Q: What does r²SCAN give for Li$_{3}$RhH$_{4}$ (#63) (remark: doubtful: two programs disagree under PBEsol)?
A: The lattice parameter a is 3.762 Å.

Q: What does r²SCAN give for a Sb$_\text{Ta}$ center in TaPd$_{2}$ (#71) (1 in 9)?
A: The lattice parameter a is 2.946 Å, the b is 3.775 Å, the c-axis lattice parameter is 8.472 Å, the mean distance between the dopant and its 12 nearest neighbours is 2.843 Å and the atomic volume change ΔΩ/Ω$_{0}$ is 1.093 %.

Q: What does r²SCAN give for Br substituting for F (6-fold site) in Rb2PdF5 (P4/mmm) (1 in 20)?
A: The lattice parameter a is 6.178 Å, the c-axis lattice parameter is 4.410 Å, the mean distance between the dopant and its 2 nearest neighbours is 2.451 Å and the atomic volume change ΔΩ/Ω$_{0}$ is 9.688 %.

Q: What does r²SCAN give for Au substituting for Ti in L12 TiPt3 (Pm-3m) (25% Au)?
A: The lattice parameter a is 3.935 Å, the mean distance between the dopant and its 12 nearest neighbours is 2.833 Å and the atomic volume change ΔΩ/Ω$_{0}$ is 1.089 %.

Q: What does r²SCAN give for CaRu$_{2}$GeAs (#107)?
A: The lattice parameter a is 4.222 Å, the c-axis lattice parameter is 10.11 Å, the ρ$_{calc}$ is 7.185 g cm⁻³, the mean distance to the closest neighbouring atom is 2.586 Å and the shortest interatomic distance d$_{min}$ is 2.411 Å.

Q: What does r²SCAN give for a Pt$_\text{Nb}$ center in A15 Nb$_{3}$Au (1 in 24)?
A: The lattice parameter a is 5.207 Å, the mean distance between the dopant and its 14 nearest neighbours is 3.013 Å and the atomic volume change ΔΩ/Ω$_{0}$ is -0.576 %.

Q: What does HSE give for a Mn$_\text{Sc}$ center in thortveitite-type Sc$_{2}$Si$_{2}$O$_{7}$ (1 in 6)?
A: The lattice parameter a is 6.513 Å, the b is 8.455 Å, the c-axis lattice parameter is 4.691 Å, the mean distance between the dopant and its 6 nearest neighbours is 2.064 Å and the atomic volume change ΔΩ/Ω$_{0}$ is -1.140 %.

Q: What does GGA-PBEsol give for GeS (#160)?
A: The lattice parameter a is 3.761 Å and the c-axis lattice parameter is 9.409 Å.

Q: What does r²SCAN give for a Zr$_\text{Nb}$ center (site 3 of 5) in Nb$_{14}$VSn (#123) (1 in 28)?
A: The lattice parameter a is 6.623 Å, the c-axis lattice parameter is 6.608 Å, the mean distance between the dopant and its 8 nearest neighbours is 2.943 Å and the atomic volume change ΔΩ/Ω$_{0}$ is 0.730 %.

Q: What does r²SCAN give for Al$_{6}$As$_{5}$Sb (#115)?
A: The lattice parameter a is 4.077 Å and the c-axis lattice parameter is 17.26 Å.

Task: estimate the r²SCAN result for YTiGe (I4/mmm).
Answer: lattice parameter a 4.057 Å and c-axis lattice parameter 15.44 Å
In experiments on YTiGe (I4/mmm), a = 4.049, c = 15.258 Å (diffraction).

Task: estimate the HSE result for KCd$_{2}$Zn$_{2}$As$_{3}$ (#166).
Answer: lattice parameter a 4.259 Å, c-axis lattice parameter 37.84 Å, ρ$_{calc}$ 5.191 g cm⁻³, mean distance to the closest neighbouring atom 2.682 Å and shortest interatomic distance d$_{min}$ 2.484 Å

Q: What does GGA-PBEsol give for a P$_\text{C}$ center in TaC (#139) (under -1.6% of biaxial strain in the (001) plane, 1 in 16)?
A: The lattice parameter a is 3.092 Å, the c-axis lattice parameter is 4.520 Å, the mean distance between the dopant and its 6 nearest neighbours is 2.369 Å and the atomic volume change ΔΩ/Ω$_{0}$ is 1.283 %.

Q: What does GGA-PBEsol give for a Sn$_\text{Mo}$ center (site 2 of 3) in ordered W$_{1.5}$Mo$_{1.5}$CrN$_{4}$ (#156) (11.1% Sn) (remark: doubtful)?
A: The lattice parameter a is 2.811 Å, the c-axis lattice parameter is 22.43 Å, the mean distance between the dopant and its 6 nearest neighbours is 2.366 Å and the atomic volume change ΔΩ/Ω$_{0}$ is 1.675 %.

Q: What does r²SCAN give for a Ta$_\text{Ti}$ center (next to 6 Ge) in Ti$_{3}$SiGe$_{2}$ (#194) (1 in 18)?
A: The lattice parameter a is 3.582 Å, the c-axis lattice parameter is 18.61 Å, the mean distance between the dopant and its 6 nearest neighbours is 2.604 Å and the atomic volume change ΔΩ/Ω$_{0}$ is 0.226 %.

Task: estimate the HSE result for FrRb$_{4}$H$_{5}$ (#71).
Answer: lattice parameter a 4.322 Å, b 6.166 Å and c-axis lattice parameter 21.69 Å

Task: estimate the r²SCAN result for CrMnSb$_{2}$O$_{8}$ (#65) (remark: not the ground state).
Answer: lattice parameter a 6.418 Å, b 6.756 Å, c-axis lattice parameter 6.091 Å, ρ$_{calc}$ 6.016 g cm⁻³, mean distance to the closest neighbouring atom 1.972 Å and shortest interatomic distance d$_{min}$ 1.952 Å

Task: estimate the r²SCAN result for a Sb$_\text{Pb}$ center (site 4 of 4) in Pb$_{4}$Sn$_{3}$Se$_{2}$Te$_{5}$ (#8) (1 in 12) (remark: doubtful).
Answer: lattice parameter a 7.741 Å, c-axis lattice parameter 26.25 Å and atomic volume change ΔΩ/Ω$_{0}$ -0.197 %

Task: estimate the r²SCAN result for NiSn2 (I4/mcm).
Answer: lattice parameter a 6.390 Å, c-axis lattice parameter 5.530 Å, ρ$_{calc}$ 8.712 g cm⁻³, mean distance to the closest neighbouring atom 2.752 Å and mean bond length at the Ni site for 10-fold coordination 2.755 Å

Q: What does GGA-PBEsol give for Pt$_{2}$Pd$_{2}$Ni$_{5}$ (#12)?
A: The lattice parameter a is 10.94 Å, the b is 3.725 Å, the c-axis lattice parameter is 5.812 Å, the ρ$_{calc}$ is 13.25 g cm⁻³, the mean distance to the closest neighbouring atom is 2.509 Å and the lattice parameter β (conventional cell) is 108.5 deg.

Q: What does r²SCAN give for SnGe$_{5}$Si$_{8}$ (#8)?
A: The lattice parameter a is 17.26 Å, the b is 3.955 Å and the c-axis lattice parameter is 9.686 Å.

Task: estimate the r²SCAN result for a Mg$_\text{Al}$ center (site 4 of 4) in ordered Ga$_{0.5}$Al$_{0.5}$As$_{0.125}$Sb$_{0.875}$ (#8) (1 in 12).
Answer: lattice parameter a 14.33 Å, b 4.311 Å, c-axis lattice parameter 14.97 Å, mean distance between the dopant and its 4 nearest neighbours 2.723 Å and atomic volume change ΔΩ/Ω$_{0}$ 0.490 %

Q: What does r²SCAN give for KFeCr$_{2}$O$_{8}$ (#12) (remark: not the ground state)?
A: The lattice parameter a is 8.630 Å, the b is 5.488 Å and the c-axis lattice parameter is 7.669 Å.

Q: What does GGA-PBEsol give for Cr substituting for Mo in TiTaMoRh (F-43m) (1 in 8)?
A: The lattice parameter a is 6.243 Å, the mean distance between the dopant and its 8 nearest neighbours is 2.676 Å and the atomic volume change ΔΩ/Ω$_{0}$ is -0.705 %.